Computed values

## AgAlSe2 (space group P3m1)
CHGNet 0.3.0 (machine-learned potential) results
volume per atom: 22.1 Å³/atom
expt.: AgAlSe2 (I-42d): volume 23.83 Å³/atom (diffraction)

## Cd3Zn3S2Se4 (space group P3m1)
B3LYP results
calculated min. direct gap: 1.913 eV